First-principles data

With a study of an altermagnet's splitting in HSE06 (with r2SCAN's k-mesh correction), we obtain for manganese(II) chloride (space group Pnnm, no. 58) (remark: from a coarse k-mesh) a mean altermagnetic splitting in HSE06 of 0.118 eV.

Calculations on europium thioaluminate (space group Cccm, no. 66) with r²SCAN (remark: the magnetic order is undecided) yield a largest atomic moment of 6.90 μB, a magnetisation of 0.50 T and a lead of parallel spins over the best other order of 0.0 meV per magnetic atom.

Calculations on CeO4Th (space group P4/mmm, no. 123) with r²SCAN yield a volume of 14.0 Å³ per atom.

Calculations on Hg2Pd3NbSe6 (space group P-3m1) with r²SCAN yield a net moment of 0.00 μB per atom.

Calculations on HfO3Zn (space group R3c, no. 161) with HSE yield a net moment of 0.00 μB per atom.

Calculations on B3FO4 (space group Fdd2, no. 43) with DD-r2SCANH yield a calculated band gap of 11.45 eV.

Calculations on cadmium telluride (space group P4/nmm, no. 129) (spin polarisation off) with r2SCAN+rVV10 yield a volume of 31.1 Å³ per atom. Experiment gives CdTe (F-43m) a volume of 34.01 Å³/atom (diffraction).

Calculations on BiPdSe (space group P213, no. 198) with r²SCAN yield a density of 9.55 g/cm³, an energy above competing phases of -25 meV/atom, a cohesive energy of 3.38 eV/atom and a states at Fermi level of 0.39 per eV per atom. Measurements on it find a density of 9.86 g/cm³ (padmaite, calculated from X-ray cell).